Formula & Symmetry & Case & measured & Theory & Remark & Result \\
\hline
AgO$_3$Sb & Fd$\bar{3}$m & on the r2SCAN structure & band gap = 2.3 eV (powder, spectroscopic ellipsometry) & CAM-B3LYP & - & computed band-gap energy 5.20 eV \\
perovskite CuF$_3$K & I4/mcm & - & a = 5.855, c = 7.852 Å (tetragonal distorted perovskite, X-ray diffraction) & PBE+D3 & - & lattice parameter a 5.871 Å; c-axis length 7.903 Å \\
CdI2-type I$_2$Mn & - & on the r2SCAN+U+rVV10 structure & I2Mn (P-3m1): band gap = 4.4 eV (film, 1 layer, scanning tunnelling microscopy and spectroscopy) & B3LYP & it relaxed far from the starting structure & computed direct band gap 3.56 eV \\
demicheleite-(Cl) (BiClS) & Pnma & - & a = 7.7, b = 4, c = 9.87 Å (diffraction, on the paper's own axes) & LAK & - & lattice parameter a 7.857 Å; unit-cell edge length b 4.082 Å; c-axis length 10.468 Å \\
YAG (Al$_5$O$_{12}$Y$_3$) & - & on the r2SCAN structure & refractive index = 1.83 (garnet, at 1060 nm) & r²SCAN with independent particles and r²SCAN's gap, at 589 nm & - & real part of the refractive index 1.87; birefringence magnitude 0.000 \\
Ba$_2$GdInTe$_5$ & Cmc2$_1$ & on the r2SCAN+rVV10 structure & - & hybrid DFT (HSE06) & - & computed band-gap energy 1.38 eV \\
calcite CaCO3 & R-3c & - & static permittivity = 8 (calcite, 300 K) & r²SCANh & - & static ε$_r$ 8.2 \\
InCl3 & C2/m & - & a = 6.415, b = 11.09, c = 6.292 Å (229.99 K, X-ray diffraction, on the paper's own axes) & r²SCAN+D4 & - & lattice parameter a 6.442 Å; unit-cell edge length b 11.142 Å; c-axis length 6.351 Å; β 109.32 ° \\
B1 ClK & - & on the r2SCAN+rVV10 structure & refractive index = 1.4903 (face-centered cubic) & r²SCAN+rVV10 with independent particles and r²SCAN+rVV10's gap, at long wavelengths & - & real part of the refractive index 1.58; birefringence magnitude 0.000 \\
dwornikite (NiSO$_4$·H$_2$O) & - & - & - & revPBE+D3 & D3 may have made this false & Ni spin moment 1.61 μ_B \\
C15 ErPt$_2$ & - & - & volume = 18.11 Å³/atom (diffraction) & vdW-DF2 & - & cell volume per atom 20.4 A^3/atom \\
fcc Cu & - & - & C44 = 75 GPa (single crystal, 300 K), C66 = 75.2 GPa (single crystal) & vdW-DF-cx & - & elastic stiffness coefficient c$_{33}$ 199 GPa; elastic stiffness coefficient c$_{44}$ 88.9 GPa; elastic stiffness coefficient c$_{66}$ 88.9 GPa \\
orthorhombic GaLaO$_3$ & Pnma & on the r2SCAN structure & - & r²SCAN with independent particles and HSE06's gap, at 589 nm & - & real part of the refractive index 2.10; birefringence magnitude 0.0306 \\
Ag$_5$CsTe$_3$ & P4$_2$/mnm & - & volume = 27.51 Å³/atom (diffraction) & r²SCAN+rVV10 & - & cell volume per atom 27.0 A^3/atom \\
CoP$_3$ skutterudite & - & - & - & hybrid DFT (HSE06) & - & G$_{iso}$ 134 GPa; effective isotropic Young modulus Y 315 GPa; isotropic Poisson's ratio 0.172; elastic stiffness coefficient c$_{11}$ 350 GPa; elastic stiffness coefficient c$_{12}$ 64.5 GPa; elastic stiffness coefficient c$_{13}$ 64.5 GPa \\
As$_2$LiSn$_2$ & R$\bar{3}$m & - & - & AM05 & - & cell volume per atom 23.0 A^3/atom \\